Calculated properties

CsGeI3 (space group R3m) | optB86b-vdW | formation energy: -0.9 eV/atom
A15 niobium-tin (space group Pm-3n, no. 223) | hybrid DFT (HSE06) | volume: 18 Å³/atom [observed: volume 18.64 Å³/atom (diffraction)]
tarapacaite (potassium chromate) | DFT (PBEsol) | formation energy: -2.1 eV/atom [observed: formation enthalpy -1403.7 kJ/mol (298 K)]
monoclinic MoO7TeZn2 (space group P2_1, no. 4), r2SCAN-optimized structure | G0W0@r2SCAN | theoretical least direct gap: 5.75 eV